Crystal	Symmetry	System	Functional	Result	experiment
barium aluminum rhodium oxide (BaAlRhO4)	Pmmn	-	DFT (r2SCAN)	formation energy per atom -2.4 eV per atom	-
ZnSr2SiS5	Cc	-	DFT (r2SCAN)	magnetization M 0.0 μB/atom	-
Y-Nb-Co compound YNbCo	P4/nmm	-	DFT (r2SCAN)	formation energy per atom 0.0 eV per atom	-
TiSc3O2N2	R-3m	-	DFT (r2SCAN)	bulk elastic modulus 211 GPa	-
SrO2	C2	-	DFT (r2SCAN)	V/N 15 A^3/atom	SrO2 (I4/mmm): volume 13.76 Å³/atom (diffraction)
Ga2Ge3Bi5	P21/m	-	r2SCAN+rVV10	formation energy per atom 0.1 eV per atom	-
CoMnSe3	P1	-	r2SCAN+rVV10	formation energy per atom -0.5 eV per atom	-
strontium copper scandium fluoride (SrCuScF6)	P-1	-	DFT (r2SCAN)	crystallographic density Dx 4.16 g cm⁻³; ΔE vs. competing phases 83 meV/atom; cohesive energy of the solid 5.21 eV per atom	-
indium molybdenum oxide (In3MoO6)	R3	start: HSE06	spin-polarised G0W0@HSE06 (with r2SCAN+U's spin-orbit coupling added)	SOC-corrected G₀W₀ bandgap (HSE06 starting point) 1.60 eV; splitting between majority- and minority-spin CBMs (HSE06-based G0W0, SOC included) 0.00 eV; separation between the CBM and the lowest empty d state in spin-orbit-corrected one-shot GW starting from HSE06 2.41 eV	-
Sc2Fe3Rh	R-3m	-	DFT (r2SCAN)	magnetization M 1.1 μB/atom	-
Fe3O2F5	P21/c	-	r2SCAN+U	maximum on-site magnetic moment 4.00 μB; ferromagnetic stabilization energy relative to the lowest competing magnetic order -176 meV per magnetic atom	-
Mn2SrSiAs	I4mm	-	DFT (r2SCAN)	maximum on-site magnetic moment 3.61 μB; μ0M 0.00 T; absolute DOS spin polarization at EF 0.00 %; ferromagnetic stabilization energy relative to the lowest competing magnetic order -193 meV per magnetic atom	-